crystal & symmetry & case & functional & remark & mean atomic volume [Å^3/atom] & experimental value \\
\hline
Sc$_3$InN$_4$ & C2/m & 38% unlike-species pairs, C2/m ordering & r²SCAN & - & 11.8 & - \\
Ti2NbN3 & C2/m & - & LDA & - & 9.5 & - \\
PtPdNi2Ge4 & Pm & -3.6% uniaxial strain along [010] & PET-OMat-S (machine-learned potential) & - & 15.2 & - \\
marcasite iron ditelluride & - & - & GGA-PBE & - & 22.0 & volume = 21.44 Å³/atom (diffraction) \\
yttrium orthochromite (YCrO$_3$) & Pnma & (001) biaxial strain, ε = +3% & GGA-PBEsol & not the ground state & 11.1 & - \\
2H-indium monoarsenide & - & - & GGA-PBE & - & 29.4 & InAs (F-43m): volume = 27.79 Å³/atom (diffraction) \\
La$_2$TiRuO$_6$ & P4/mmm & P = 2 GPa & SevenNet-l3i5 (machine-learned potential) & - & 12.5 & - \\
LiMn$_4$O$_8$ & R$\bar{3}$m & - & PET-OMat-S (machine-learned potential) & - & 11.5 & LiMn4O8 (P213): volume = 10.42 Å³/atom (293 K, diffraction) \\
CaCu5-type lanthanum pentanickel & P6/mmm & P = 16 GPa & SevenNet-l3i5 (machine-learned potential) & - & 13.0 & LaNi5 (P6/mmm) at ambient pressure: volume = 14.46 Å³/atom (diffraction) \\
tantalum(III) nitride (TaN) & P6$_3$mc & - & GGA-PBE & - & 13.1 & TaN (P6/mmm): volume = 11.31 Å³/atom (diffraction) \\
AsGa$_2$AlN$_4$ & P$\bar{4}$m2 & - & LDA & - & 11.8 & - \\
Rb3InO2 & R-3c & - & GGA-PBE & - & 33.5 & - \\